Measurements on Ba2OTe (P4/nmm) find a band gap of 2.93 eV (single crystal, optical absorption edge). Within DFT-HSE06, Ba<sub>2</sub>OTe (P4/nmm) is found to have a theoretical E<sub>g</sub> (direct) of 1.61 eV.

Within DFT-HSE06, Ba<sub>2</sub>Bi<sub>2</sub>O<sub>5</sub> (P2<sub>1</sub>/c) is found to have a theoretical E<sub>g</sub> (direct) of 3.00 eV and a theoretical E<sub>g</sub>^SOC of 2.81 eV.

LiMgGaF<sub>6</sub> (P4<sub>2</sub>nm) was studied in r²SCAN0, where its theoretical E<sub>g</sub> (direct) equals 10.34 eV, its ρ<sub>calc</sub> equals 3.86 g cm⁻³ and its energy above the convex hull of competing phases equals -18 meV per atom.

In the lab, Tl4SnS4 (P21/c) shows a band gap of 2.0 eV and a density of 6.9 g/cm³. Tl4SnS4 (P21/c) was studied in DFT-HSE06, where its theoretical E<sub>g</sub> (direct) equals 2.57 eV, its theoretical E<sub>g</sub>^SOC equals 2.33 eV, its ρ<sub>calc</sub> equals 6.36 g cm⁻³ and its energy above the convex hull of competing phases equals -30 meV per atom.